First-principles data

## cubic titanium dibromide [Fm-3m, no. 225]
GGA-PBE results
largest single-site spin moment (m_max): 1.634 μ_B

## cubic magnesium orthosilicate [Fd-3m, no. 227], +1.6% equibiaxial strain in (001)
GGA-PBEsol results
remark: without LO-TO splitting
highest-frequency Γ mode without LO–TO splitting: 793 cm-1
observed: unstrained Mg2SiO4 (Fd-3m): highest zone-centre phonon = 834 cm⁻¹ (Raman)

## α-calcium fluoride
GW (G₀W₀@PBE) results
theoretical lowest direct bandgap: 10.93 eV
observed: smallest direct gap = 12.1 eV (far-UV reflectance)

## orthorhombic CNNbTi [Pmm2, no. 25]
TPSS results
remark: doubtful: it includes the strain energy of another functional's geometry
E_form: -0.77 eV/atom

## L12 Ni3Ge [Pm-3m]
GGA-PBEsol results
volume per atom: 11.0 Å³/atom

## trigonal ordered ZnS0.5Se0.5 [P3m1, no. 156], -0.8% equibiaxial strain in (0001)
GGA-PBEsol results
relative change in the (0001) interplanar spacing: 0.505 %

## trigonal ordered Mg0.5Zn0.5O [P3m1, no. 156], -0.75% equibiaxial strain in (0001)
HSE06@PBE results
theoretical band gap: 3.60 eV
observed: Mg0.5Zn0.5O (alloy): band gap = 4.5 eV (film, metastable solid solution)

## rock-salt lithium fluoride, +1.5% uniaxial deformation along [001]
r2SCAN meta-GGA results
theoretical band gap: 10.23 eV
observed: unstrained LiF (Fm-3m): band gap = 13.6 eV (direct)

## rhombohedral sodium yttrium oxide [R-3m, no. 166]
GGA-PBEsol results
volume per atom: 13.7 Å³/atom
observed: NaYO2 (C2/c): volume = 13.62 Å³/atom (diffraction)

## rhombohedral AlBN2 [R3m, no. 160], +1.6% equibiaxial strain in (0001)
optB88-vdW results
strain energy E_s: 7.120 meV atom⁻¹
mean in-plane stress σ_∥ (positive = tensile): 8.300 GPa

## V [Im-3m], -1% biaxial strain in the (001) plane
r2SCAN meta-GGA results
remark: doubtful
ρ(300 K): 29.1 micro-ohm cm
observed: unstrained V (Im-3m): resistivity = 20.1 μΩ cm (298 K)

## orthorhombic ordered Si0.5Ge0.5 [Pmma, no. 51]
GW (G₀W₀@PBE) results
theoretical band gap: 0.84 eV
observed: Si0.5Ge0.5 (alloy, amorphous): optical gap = 1.43 eV (film, hydrogenated a-Si,Ge:H, about 50 at.% Ge, magnetron sputtered, Tauc plot)

## xenotime-type lutetium phosphate
HSE06@PBE results
theoretical band gap: 8.00 eV
observed: optical gap = 8.6 eV (host exciton creation energy)

## hcp calcium, hexagonal close-packed starting structure
GGA-PBEsol results
theoretical band gap: 0.00 eV
observed: Ca (phase not stated): band gap = 0 eV (metallic, no gap)

## tetragonal ordered AlAs0.5Sb0.5 [P-4m2, no. 115]
PBEsol+SOC results
theoretical lowest direct bandgap: 0.443 eV

## diamond (carbon), at a pressure of 12 GPa
PET-OMat-S (machine-learned potential) results
mean phonon thermal conductivity κ_ph at a temperature of 300 K: 2478 W/m-K
lattice thermal conductivity (κ_xx + κ_yy + κ_zz)/3 at 300 K with one isotope per element: 3449 W/m-K
observed: C (diamond, Fd-3m) at ambient pressure: thermal conductivity = 2000 W/(m K) (type I)

## 3C-silicon carbide, +1.5% equibiaxial strain in (110)
GGA-PBEsol results
crystal density: 3.141 g/cm^3
nearest-neighbor distance averaged over all atoms: 1.895 Å
shortest C–X distance (X in the first shell): 1.895 Å
first-shell C bond distance (max.): 1.910 Å
relative change in the (110) interplanar spacing: -0.426 %
observed: unstrained SiC (β, F-43m): density = 3.2 g/cm³ (powder)

## trigonal CSi3 [P3m1, no. 156]
DFT-LDA results
electronic DOS in a window of about ±0.2 eV centered on the Fermi energy: 0.219 states/eV per atom
mean magnitude of the group velocity on the Fermi surface: 5.699 10⁵ m/s

## tetragonal C2TaTi [P4/nmm, no. 129], 2/2 superlattice
GGA-PBEsol results
electronic DOS in a window of about ±0.4 eV centered on the Fermi energy: 0.260 states/eV per atom

## rock-salt TaC [Fm-3m]
r2SCAN meta-GGA results
remark: without LO-TO splitting
highest-frequency Γ mode without LO–TO splitting: 541 cm-1

## hexagonal hafnium diboride
GGA-PBE results
E_form: -1.05 eV/atom
observed: formation enthalpy = -1.16 eV/atom (298 K)

## B2 ruthenium aluminide [Pm-3m, no. 221], +2.4% equibiaxial strain in (001)
GGA-PBEsol results
crystal density: 7.864 g/cm^3
nearest-neighbor distance averaged over all atoms: 2.600 Å
shortest Al–X distance (X in the first shell): 2.600 Å
first-shell Al bond distance (max.): 2.600 Å
relative change in the (001) interplanar spacing: -2.200 %
observed: unstrained RuAl (CsCl type (B2), Pm-3m): density = 7.87 g/cm³ (theoretical density)

## AlSb [F-43m], at 4 GPa
GGA-PBEsol results
arithmetic mean of the Voigt and Reuss shear moduli: 28.55 GPa
Young's modulus (Voigt–Reuss–Hill average): 75.50 GPa
elastic constant C11: 96.16 GPa
elastic constant C12: 58.09 GPa
elastic constant C44: 37.47 GPa
observed: AlSb (F-43m) at ambient pressure: Young's modulus = 83 GPa (polycrystal, 298 K), C12 = 44.27 GPa (single crystal, 300 K), C44 = 41.5 GPa (300 K); AlSb (sphalerite, F-43m) at ambient pressure: C11 = 89.39 GPa (300 K, ultrasonic wave propagation); AlSb (zincblende, F-43m) at ambient pressure: shear modulus = 31.1 GPa (isotropic polycrystal average)

## rock-salt MgSe [Fm-3m]
RPBE+D3+SOC results
average electron effective mass: 0.29 m0